Na2Mg2CS (P4mm) | WC | formation energy per atom: -0.26 eV atom⁻¹
Hf4ZrCN4 (R3m) | PBE | formation energy per atom: -1.63 eV atom⁻¹
GaVO4 (P-421m) | PBEsol | formation energy per atom: -2.10 eV atom⁻¹
InSbS3 (C2/m) | LDA | formation energy per atom: -0.47 eV atom⁻¹
CrCo3Tl2Se4 (P-4m2) | r2SCAN (remark: doubtful: it includes the strain energy of another functional's geometry) | formation energy per atom: -0.24 eV atom⁻¹
ordered Mg0.5Zn0.5Al2O4 (F-43m) | LDA (remark: doubtful: it includes the strain energy of another functional's geometry) | formation energy per atom: -3.16 eV atom⁻¹
Ta8C3N5 (Pmmm), Pmmm atomic arrangement with 58% mixed pairs | LDA (remark: doubtful: it includes the strain energy of another functional's geometry) | formation energy per atom: -1.07 eV atom⁻¹
SnSi2 (P3m1) | rev-vdW-DF2 (remark: doubtful: it includes the strain energy of another functional's geometry) | formation energy per atom: 0.17 eV atom⁻¹
CoCuIn (P3m1) | PBEsol (remark: doubtful: it includes the strain energy of another functional's geometry) | formation energy per atom: 0.17 eV atom⁻¹
FeMoPSb (Pm) | vdW-DF-C09 (remark: doubtful) | formation energy per atom: -0.13 eV atom⁻¹
HfMoN2 (P-6m2) | optB88-vdW | formation energy per atom: -1.10 eV atom⁻¹
SnSe (Pm-3m) | PBEsol | formation energy per atom: -0.24 eV atom⁻¹; vs experimental value: SnSe (Pnma): formation enthalpy = -91 kJ/mol (298 K, thermochemical tables)
MoNb2N3 (P-3m1) | PBEsol (remark: doubtful: it includes the strain energy of another functional's geometry) | formation energy per atom: -0.87 eV atom⁻¹
Na4Cu2CrO6 (Cm) | PBE+U | formation energy per atom: -1.50 eV atom⁻¹
WGeSi (I4mm) | PBE (remark: doubtful: it includes the strain energy of another functional's geometry) | formation energy per atom: -0.09 eV atom⁻¹
ordered Sn0.125Si0.375Ge0.5 (Amm2) | SevenNet-0 (machine-learned potential) | formation energy per atom: 0.03 eV atom⁻¹
ordered BiIn0.5Ga0.5O3 (R3) | PBEsol | formation energy per atom: -1.43 eV atom⁻¹
FePO4-II | r2SCAN | formation energy per atom: -2.13 eV atom⁻¹; vs experimental value: FePO4 (phase not stated): formation enthalpy = -1297.5 kJ/mol, or -2.2413 eV/atom (298 K)
Zr3Al (Pm-3n) | PBEsol | formation energy per atom: -0.26 eV atom⁻¹
RbCuInN2 (P-4m2) | PET-OMat-S (machine-learned potential) | formation energy per atom: 0.43 eV atom⁻¹
BaAlGeH (P3m1) | PBEsol | formation energy per atom: -0.58 eV atom⁻¹
Zr4CrN5 (I4/m) | LDA (remark: doubtful: it includes the strain energy of another functional's geometry) | formation energy per atom: -2.03 eV atom⁻¹
CdSiP2 (R3m) | rev-vdW-DF2 | formation energy per atom: 0.02 eV atom⁻¹; vs experimental value: CdSiP2 (I-42d): formation enthalpy = -108.8 kJ/mol
B2NSb (P-6m2) | SevenNet-0 (machine-learned potential) (remark: doubtful: it includes the strain energy of another functional's geometry) | formation energy per atom: 1.68 eV atom⁻¹
4H-SiC (P63mc), started as P63mc (form 1) | LDA (remark: doubtful: it includes the strain energy of another functional's geometry) | formation energy per atom: -0.29 eV atom⁻¹; vs experimental value: formation enthalpy = -66.6 kJ/mol, or -0.345 eV/atom (4H)
RuRh (P-6m2) | MACE-MPA-0 (machine-learned potential) | formation energy per atom: 0.03 eV atom⁻¹
CuAgO (F-43m) | PBE | formation energy per atom: 0.21 eV atom⁻¹
Y3Sc2N5 (R-3m) | vdW-DF-cx (remark: doubtful: it includes the strain energy of another functional's geometry) | formation energy per atom: -1.99 eV atom⁻¹
SnHf2MoS8 (P3m1) | optB88-vdW | formation energy per atom: -1.21 eV atom⁻¹
TiCoPtAl (Pmmm) | PBEsol | formation energy per atom: -0.68 eV atom⁻¹
In3Ag5O4 (C2/m) | PBEsol (remark: doubtful: it includes the strain energy of another functional's geometry) | formation energy per atom: -0.18 eV atom⁻¹
CdGa4As4S (R3m) | r2SCAN | formation energy per atom: -0.52 eV atom⁻¹